Computed values

PBEsol run on Au4 Mg1 Y1 (space group F-43m, #216) finished: Hill-averaged Poisson ratio = 0.385, longitudinal sound velocity v_l (polycrystalline) = 3.570 km s⁻¹, polycrystalline shear wave velocity = 1.543 km s⁻¹, Debye temperature derived from elastic moduli = 192.9 K
PBEsol run on Co1 Fe2 Ge1 (space group P4/mmm, #123), +1% (100) biaxial strain finished: total magnetic moment per atom = 1.3 μB per atom [measured: unstrained Co1 Fe2 Ge1 (F-43m): saturation moment per atom = 1.35 μB (polycrystal, 5 K, SQUID magnetometry at 5 T)]
HSE06 run on Hf3 N2 Zn2 Zr1 (space group Cm, #8) finished: mean density of states in a window of roughly ±0.4 eV centred on E_F = 0.312 states/eV per atom, mixing energy relative to Hf2ZnN and Zr2ZnN in the R-3m structure = -2.503 meV/atom
SevenNet-l3i5 (machine-learned potential) run on NiAlGe (space group F-43m), +2.4% uniaxial strain along [110], other dimensions held finished: lowest zone-centre optic mode frequency (negative when imaginary) = 177.1 cm^-1
r2SCAN-L run on Ca1 Lu1 N1 O1 (space group Pmma, #51) finished: harmonic mean of the directional hole effective masses = 0.534 m_e
MACE-MPA-0 (machine-learned potential) run on Hf1 N2 Pt3 Zr4 (space group Fmmm, #69) (remark: doubtful: it relaxed to a cell whose proportions differ from the given one's by over 8%) finished: heat of formation = -0.5 eV per atom
r2SCAN+D3(BJ) run on Cd1 Mg1 Sc8 Zr2 (space group I4/mmm, #139) finished: calculated band gap E_g = 0.0 eV
r2SCAN run on MgHgZn2O4 (space group Pmm2) finished: lowest zone-centre optic mode frequency (negative when imaginary) = 32.11 cm^-1, lattice thermal conductivity (κ_xx + κ_yy + κ_zz)/3 at 300 K = 4.630 W/(m K), mean phonon thermal conductivity κ_ph at 300 K, excluding phonon-isotope scattering = 4.809 W/(m K)
HSE06 run on Pt2 Si2 Zn1 (space group C2/m, #12) finished: heat of formation = -0.6 eV per atom
HSE06 run on F1 Na1 Rb2 Te1 (space group P4/mmm, #123) finished: calculated smallest direct gap = 2.137 eV
PET-OMAD-S (machine-learned potential) run on Hf1 P2 V3 (space group I4mm, #107), -1.5% (110) biaxial strain finished: volume per atom = 13 A^3/atom
r2SCAN run on BaSrBi2O2Te3 (space group Cm) finished: volume per atom = 30 A^3/atom
PBEsol run on CdHgZn2S4 (space group Amm2) finished: effective mass of electrons = 0.10 m_e
PET-MAD-S 1.6 (machine-learned potential) run on Ni1 Si1 (space group Pmmn, #59) (remark: without LO-TO splitting) finished: highest Γ-point phonon frequency = 426 cm^-1 [measured: Ni1 Si1 (Pnma): highest zone-centre phonon = 398 cm⁻¹ (film, Raman scattering at room temperature)]
rVV10 run on Te2 Zr1 (space group R-3m, #166), at p = 3 GPa finished: lowest zone-centre optic mode frequency (negative when imaginary) = 97.75 cm^-1
SevenNet-0 (machine-learned potential) run on Al4 Cu5 Hf1 (space group P4/mmm, #123) (remark: doubtful: it relaxed to a cell whose proportions differ from the given one's by over 8%) finished: c11 = 113.0 GPa, c12 = 125.0 GPa, c13 = 118.3 GPa, c33 = 193.9 GPa, c44 = 42.88 GPa
r2SCAN run on Ni8 Pd1 (space group I4/mmm, #139) finished: mean density of states in a window of roughly ±0.2 eV centred on E_F = 1.238 states/eV per atom, spin polarization ratio near the Fermi energy = -77.32 %, highest spin moment of any atom = 0.839 μ_B
r2SCAN+rVV10 run on Pd2Se2IBr3 (space group Pm) finished: heat of formation = -0.4 eV per atom
HISS run on Al5C3N (space group P63mc), -0.5% uniaxial strain along [11-20] finished: calculated smallest direct gap = 2.905 eV
HISS run on monoclinic Cu2SnS3, under uniaxial strain of +1% in the [001] direction finished: calculated band gap E_g = 1.4 eV
LDA run on Ba1 Ga1 Ir1 Sr1 (space group R3m, #160) finished: calculated band gap E_g = 0.0 eV
TM run on Ag1 Ga1 Mg2 Te4 (space group I-42m, #121), ε = +4.5% along [001], all other strain components zero finished: energy difference ΔE with respect to the unstrained lattice = 10.76 meV/atom, applied uniaxial stress (σ > 0 for tension) = 2.139 GPa
HSE06 run on C6 Nb1 Ta2 Ti3 (space group P-3m1, #164) finished: mean density of states in a window of roughly ±0.4 eV centred on E_F = 0.241 states/eV per atom
LDA run on C5 Ta1 Ti4 (space group I4/m, #87) finished: mean density of states in a window of roughly ±0.2 eV centred on E_F = 0.236 states/eV per atom